Simulation summary

| compound | symmetry | system | theory | remark | result | measured |
|---|---|---|---|---|---|---|
| MgNiTi2O6 | R3, no. 146 | - | r2SCAN | - | largest spin moment on one atom 1.611 μB | - |
| Pb2FeSi2O7 | P-421m | - | PBE+U | - | largest spin moment on one atom 3.730 μB | - |
| Li2CdFeF7 | Ima2, no. 46 | - | PBE+U | - | largest spin moment on one atom 4.430 μB | - |
| Nd2MnO4 | I4/mmm, no. 139 | lattice parameters set to Nd2CuO4 values | PBE | doubtful: differences from other cells or methods may come from unequal k-meshes, smearings or other settings | largest spin moment on one atom 2.871 μB | - |
| EuCd | R-3m, no. 166 | lattice parameters set to CaCd values | PBEsol | - | largest spin moment on one atom 6.700 μB | - |
| Cu2FeSnSe4 | I-42m | - | HSE03 | - | largest spin moment on one atom 3.340 μB | - |
| Cd4MnS5 | R3m | -3% biaxial strain in the (0001) plane | LDA | - | largest spin moment on one atom 3.943 μB; energy relative to the unstrained cell 14.16 meV/atom; mean in-plane stress, positive in tension -3.193 GPa | - |
| lead iron tantalate | Fm-3m, no. 225 | uniaxial strain ∥ [111]: +2% | r2SCAN | not the ground state | largest spin moment on one atom 3.969 μB; energy relative to the unstrained cell 3.695 meV/atom; uniaxial stress, positive in tension 4.556 GPa | unstrained Pb2FeTaO6 (alloy, R3m): ordered moment = 3.08 μB (for Fe, 10 K, neutron powder diffraction) |
| HfTi3Se8 | Cmmm | on the lattice of HfZr3Se8 | vdW-DF2 | - | largest spin moment on one atom 0.480 μB | - |
| KNa3GdPb6 | P63/mmc, no. 194 | - | PBE+U | - | largest spin moment on one atom 7.060 μB | - |
| MgCuZn4O6 | P3m1, no. 156 | - | r2SCAN | - | largest spin moment on one atom 0.624 μB | - |
| MoCrSi2 | P21, no. 4 | biaxial ε_∥ = -0.8%, (001) plane | revPBE | doubtful | largest spin moment on one atom 0.628 μB | - |
| chromium dibromide | P42/mnm, no. 136 | - | HSE06 | - | largest spin moment on one atom 3.760 μB | - |
| cobalt monoxide | R-3m, no. 166 | - | PBEsol | doubtful | largest spin moment on one atom 2.300 μB | CoO (NaCl type): ordered moment = 3.8 μB (for Co, low temperature, type 2 structure, moment 11.5 deg from [001], neutron diffraction) |
| Ni3Cu4 | C2/m, no. 12 | uniaxial strain ∥ [010]: +1.5% | PBEsol | - | largest spin moment on one atom 0.101 μB; energy relative to the unstrained cell 1.307 meV/atom; uniaxial stress, positive in tension 2.748 GPa | - |
| NbV3O8 | Cmmm, no. 65 | - | HSE03 | - | largest spin moment on one atom 1.122 μB | - |